triclinic copper tungstate (space group P-1) (on the r2SCAN structure) was studied in CAM-B3LYP, where its theoretical band gap equals 6.63 eV. As measured, CuWO4 (P-1) has a band gap of 2.3 eV (triclinic, wolframite-related, 300 K, optical absorption).